Computed values

When alpha-SnO [No. 129] ((001)-plane biaxial strain: +1.5%, cell clamped out of plane) is calculated with PBE+D3(BJ) (remark: without LO-TO splitting), the maximum zone-center phonon frequency (no LO-TO splitting) is 424 cm-1.
We ran GGA-PBEsol on Rb2SiF6 [No. 225] ([111] axis strained uniaxially by +0.5%) and found that its strain energy per atom is 0.022 meV/atom and its uniaxial stress σ (positive in tension) is 0.155 GPa.
We ran GGA-PBEsol on Ba3HfTi2O9 [No. 8] and found that its me* is 0.65 m_0.
When PdSn [Pnma] (+1% biaxial strain in the (010) plane, other dimensions held) is calculated with PW91, the density of states N(E) averaged over approximately EF ± 0.2 eV is 0.246 states/eV per atom.
When ordered SnS1.5Se0.5 [No. 156] (in the W2S3Se lattice) is calculated with GGA-PBE, the density of states N(E) averaged over approximately EF ± 0.2 eV is 0.470 states/eV per atom.
We ran GFN1-xTB (tight binding) on omega-Ti (at 3 gigapascals) and found that its cell volume per atom is 17.9 Å^3/atom. In experiments on Ti (P63/mmc) at ambient pressure, the volume is 17.64 Å³/atom (diffraction).
When Ti4Co7Ge6 [No. 229] (under uniaxial strain of +2% in the [111] direction, other dimensions fixed) is calculated with PET-MAD-S 1.6 (machine-learned potential), the strain energy per atom is 4.875 meV/atom and the uniaxial stress σ (positive in tension) is 5.899 GPa.
When ordered WSe0.5Te1.5 [No. 187] (P3m1-ordered, unlike-pair fraction 0%) is calculated with GGA-PBE (remark: doubtful: it includes the strain energy of another functional's geometry), the E_f is -0.13 eV/atom.
When a nanosheet of MoPtS4 is calculated with r²SCAN, the density of states N(E) averaged over approximately EF ± 0.2 eV is 0.755 states/eV per atom.
When TiNbGe2 [Cmmm] (-1.5% biaxial strain in the (001) plane, other dimensions held) is calculated with r²SCAN, the average nearest-neighbor distance is 2.592 angstrom, the min. Ge–1NN distance is 2.572 angstrom and the d_max from Ge to its first coordination shell is 3.044 angstrom.
We ran GGA-PBE on LuTaS2 [R-3m] (remark: doubtful) and found that its E_f is -0.98 eV/atom.
When hexagonal BN ([11-20] axis strained uniaxially by -1%) is calculated with rev-vdW-DF2, the strain energy per atom is 2.443 meV/atom and the uniaxial stress σ (positive in tension) is -8.573 GPa.
We ran SevenNet-0 (machine-learned potential) on Fe2Co3Pt7Ni2 [No. 99] and found that its K0 is 208 GPa.
We ran PET-OMat-S (machine-learned potential) on Fe2Pt3Ni3 [No. 25] ((001) biaxial strain, ε = +1.6%) and found that its cell volume per atom is 13.4 Å^3/atom.
We ran SevenNet-l3i5+D3(BJ) (machine-learned potential) on ordered W0.5Mo0.5SSe [No. 156] and found that its minimum optical phonon frequency ω_min at the Γ point (imaginary modes negative) is 17.58 cm-1.
When corundum-type In2S3 ((11-20)-plane biaxial strain: +3%, cell clamped out of plane) is calculated with HSE06@PBE (remark: doubtful: the step to a band edge, which was taken from another method's bands, may not hold here), the calculated direct band gap is 1.125 eV. In the lab, unstrained In2S3 (β, tetragonal, spinel type, I41/amd) shows a smallest direct gap of 2.03 eV.
We ran DFT-LDA on ordered Zr0.5Ti0.5O2 [No. 141] ((100) biaxial strain, ε = +1.5%) and found that its directionally averaged hole effective mass (harmonic mean) is 2.886 m_0.
We ran r²SCAN on GaAlSb2 [C2/m] and found that its unit-cell parameter a is 6.577 angstrom, its lattice parameter b is 5.008 angstrom, its unit cell dimension c is 6.506 angstrom, its theoretical density is 6.093 g/cm^3, its average nearest-neighbor distance is 2.825 angstrom and its β (conventional cell) is 120.1 °.
We ran DFT-LDA on Mo4RuCo [No. 166] and found that its cell volume per atom is 15.7 Å^3/atom.
We ran GGA-PBEsol on Mn6RuPdN2 [P4/mmm] (+1.5% biaxial strain in the (001) plane) (remark: doubtful) and found that its magnetization M is 1.25 μB/atom.
When LiInTe2 [No. 156] ((0001) biaxial strain, ε = +2.25%) is calculated with GGA-PBEsol, the minimum optical phonon frequency ω_min at the Γ point (imaginary modes negative) is 32.14 cm-1.
When Re3Co3Pt2 [No. 38] is calculated with PET-OMat-S (machine-learned potential), the E_f is -0.04 eV/atom.
When TaVN2 [P-6] is calculated with TPSS (remark: doubtful), the density of states N(E) averaged over approximately EF ± 0.4 eV is 0.226 states/eV per atom.
When ordered SbAsSe1.5Te1.5 [No. 6] is calculated with PET-OMAD-S+D3(BJ) (machine-learned potential) (remark: without LO-TO splitting), the maximum zone-center phonon frequency (no LO-TO splitting) is 226 cm-1.
When Cu4SiCS6 [No. 5] is calculated with GGA-PBEsol (remark: doubtful), the me* is 0.83 m_0.
When ScTaO4 [No. 31] is calculated with GGA-PBEsol, the E_f is -3.14 eV/atom.
We ran CHGNet 0.3.0+D3(BJ) (machine-learned potential) on CO2 [No. 15] and found that its cell volume per atom is 7.9 Å^3/atom. Experiment gives CO2 (Pa-3) a volume of 14.82 Å³/atom (150 K, diffraction).
When CuPt-type In0.5Ga0.5As is calculated with PBEsol0, the calculated band-gap energy is 0.69 eV. Measurements on In0.5Ga0.5As (alloy) find a band gap of 0.8 eV (polycrystal, 100 K, direct, n = 5e16 to 2.5e18 cm-3, photoconductivity).
We ran GGA-PBEsol on InGaAl2Se6 [R3] and found that its E_f is -0.61 eV/atom.
We ran DFT-LDA on Al3P2As [P3m1] and found that its me* is 0.31 m_0.
We ran GGA-PBEsol on MgGeN2 [No. 187] (remark: doubtful) and found that its density of states N(E) averaged over approximately EF ± 0.2 eV is 0.086 states/eV per atom.
We ran PET-OMat-S (machine-learned potential) on ordered Ga1.5Al1.5N2As [No. 8] and found that its E_f is -0.47 eV/atom.